compound & symmetry & system & functional & remark & result & expt. \\
\hline
O1 Se3 W2 & - & two-dimensional (2D) nanosheet & GGA-PBE & doubtful & VBM depth below vacuum 4.55 eV & - \\
cerium sulfide (CeS) & Fm$\bar{3}$m, no. 225 & constrained to the LaS lattice & r²SCAN & doubtful & N(E) within ~0.2 eV of E$_{F}$ 0.959 states/eV per atom; electron spin polarization in an energy window around E$_{F}$ 47.42 % & - \\
cesium lithium indium chloride (Cs$_{2}$LiInCl$_{6}$) & R$\bar{3}$m, no. 166 & (0001) biaxial strain, ε = -1.6% & r²SCAN & - & CBM effective mass 0.82 m₀ & - \\
sodium silver sulfide (NaAgS) & I4/mmm, no. 139 & - & GGA-PBE & without LO-TO splitting & highest-frequency Γ mode without LO–TO splitting 317 1/cm & - \\
calcium zinc telluride (CaZnTe$_{2}$) & R$\bar{3}$m, no. 166 & - & vdW-DF-cx & - & Debye temperature Θ$_{D}$ from the average sound velocity 218.2 K & - \\
ordered In$_{0.5}$Al$_{0.5}$P & R3m, no. 160 & constrained to the GaAlP$_{2}$ lattice & LDA & - & computed bandgap energy 1.06 eV & In0.5Al0.5P (zincblende random alloy, F-43m): smallest direct gap 2.6 eV (film, low-temperature optical absorption) \\
Ba2ZrSnO6 & Fm-3m & - & LDA & - & E$_{f}$ -3.16 eV/atom & - \\
palladium aluminum iodide (Pd$_{5}$AlI$_{2}$) & - & two-dimensional (2D) nanosheet, uniaxial strain ε$_{yy}$ = +0.75%, y in-plane and ⊥ shortest lattice vector & GGA-PBEsol & - & average nearest-neighbor distance ⟨d$_{NN}$⟩ 2.671 Å; geometric thickness (center to center of the outermost atoms) 7.131 Å; minimum first-shell coordination distance d$_{min}$ of Pd 2.658 Å; maximum first-shell bond length around palladium 2.851 Å; in-plane lateral strain -0.160 % & - \\
F1 H1 La1 & F$\bar{4}$3m, no. 216 & under 12 GPa pressure & r²SCAN & without LO-TO splitting & highest-frequency Γ mode without LO–TO splitting 1000 1/cm & - \\
Bi1 Ge2 Sb1 Te5 & R3m, no. 160 & under 3 GPa pressure & HSE & doubtful: the gap is so narrow that the bands may be crossed or inverted & computed E$_{g}$ (direct) 0.350 eV & - \\
InGa4AlN6 & Cm & - & LDA & - & atomic volume 11.6 A^3/atom & - \\
tin zinc telluride (SnZn$_{3}$Te$_{4}$) & P4/mmm, no. 123 & - & rVV10 & doubtful & N(E) within ~0.2 eV of E$_{F}$ 0.349 states/eV per atom & - \\
intermetallic CrMnBi$_{2}$ & P$\bar{3}$m1, no. 164 & - & PET-OMat-S (machine-learned potential) & - & Hill shear modulus 27.63 GPa; E$_{VRH}$ 71.17 GPa; elastic modulus C$_{11}$ 88.79 GPa; elastic modulus C$_{12}$ 49.31 GPa; elastic modulus C$_{13}$ 40.65 GPa; elastic modulus C$_{33}$ 70.72 GPa & - \\
Ge1 O8 Ti2 V1 & Cmm2, no. 35 & - & revPBE & doubtful: it includes the strain energy of another functional's geometry & E$_{f}$ -2.41 eV/atom & - \\
La₂CdMoO₆ & R3̄ & -2% biaxial strain in the (0001) plane & MACE-MPA-0 (machine-learned potential) & - & elastic strain energy 9.240 meV atom⁻¹; average of the two in-plane principal stresses (tension taken as positive) -5.161 GPa & - \\
Ge6 O1 & P$\bar{3}$1m, no. 162 & under 10 GPa pressure & GGA-PBEsol & doubtful & c lattice constant 4.618 Å & - \\
cubic Li$_{3}$Bi & Fm$\bar{3}$m, no. 225 & - & GGA-PBE & - & Hill shear modulus 21.43 GPa; E$_{VRH}$ 51.41 GPa; elastic modulus C$_{11}$ 39.02 GPa; elastic modulus C$_{12}$ 23.27 GPa; elastic modulus C$_{44}$ 40.75 GPa & - \\
ordered GaSe$_{0.75}$S$_{0.25}$ & P3m1, no. 156 & uniaxial [1$\bar{1}$00] strain of +1% & PBE+D3(BJ) & - & lattice parameter a 3.763 Å; c lattice constant 15.71 Å; mass per unit volume 4.750 g/cm³; average nearest-neighbor distance ⟨d$_{NN}$⟩ 2.445 Å; minimum first-shell coordination distance d$_{min}$ of Ga 2.395 Å; maximum first-shell bond length around gallium 2.480 Å & - \\
potassium lithium tantalum oxide (KLiTa$_{2}$O$_{6}$) & R3, no. 146 & - & GGA-PBEsol & doubtful & hole effective mass (harmonic mean over directions) 1.901 m₀ & - \\
Ge5 Si9 & R3m, no. 160 & (10$\bar{1}$0) biaxial strain, ε = -3% & GGA-PBE & - & atomic volume 20.6 A^3/atom & - \\
C1 N5 V5 Zr1 & P3m1, no. 156 & - & r²SCAN & - & E$_{f}$ -1.12 eV/atom & - \\
rubidium iodide (RbI) & Fm$\bar{3}$m, no. 225 & constrained to the KI lattice & PBE+D3(BJ) & - & CBM effective mass 0.31 m₀ & unstrained RbI (Fm-3m): electron mass 0.72 m_e (polaron mass, low temperature, cyclotron resonance) \\
titanium bromide (TiBr$_{4}$) & C2/c, no. 15 & ε$_{biax}$ = +2.4% in the (001) plane, all other strains zero & rSCAN & - & computed bandgap energy 2.03 eV & - \\
rubidium potassium tin oxide (RbKSn$_{2}$O$_{3}$) & R$\bar{3}$m, no. 166 & (0001) biaxial strain, ε = -1% & GGA-PBEsol & - & relative change in the (0001) interplanar spacing 0.231 % & - \\
anatase TiO$_{2}$ & I4$_{1}$/amd, no. 141 & - & GGA-PBE & - & hole effective mass (harmonic mean over directions) 1.486 m₀ & hole mass 0.8 m_e (anatase, 298 K) \\
anatase-type ZrO$_{2}$ & - & - & rev-vdW-DF2 & - & atomic volume 14.4 A^3/atom & ZrO2 (P21/c): volume 11.73 Å³/atom (298 K, diffraction) \\
cubic K$_{3}$Bi & - & - & MS2 & doubtful: it includes the strain energy of another functional's geometry & E$_{f}$ -0.35 eV/atom & K3Bi (P63/mmc): formation enthalpy -226.4 kJ/mol \\
RbBiTe2 & P63/mmc & - & GGA-PBEsol & - & bulk modulus K 27 GPa & - \\
niobium vanadium carbide (NbVC$_{2}$) & R3m, no. 160 & - & GGA-PBEsol & - & computed bandgap energy 0.00 eV & - \\
intermetallic LaPd$_{5}$ & P6/mmm, no. 191 & - & rev-vdW-DF2 & doubtful: it includes the strain energy of another functional's geometry & E$_{f}$ -0.56 eV/atom & - \\
intermetallic Y$_{3}$ScCu$_{4}$ & Im$\bar{3}$m, no. 229 & (111) biaxial strain, ε = -0.5% & GGA-PBE & - & atomic volume 20.0 A^3/atom & - \\
intermetallic TiTaRu$_{2}$ & P4/mmm, no. 123 & - & PET-OMat-S (machine-learned potential) & - & Hill shear modulus 74.87 GPa; E$_{VRH}$ 202.2 GPa; elastic modulus C$_{11}$ 329.4 GPa; elastic modulus C$_{12}$ 154.5 GPa; elastic modulus C$_{13}$ 192.1 GPa; elastic modulus C$_{33}$ 292.3 GPa & - \\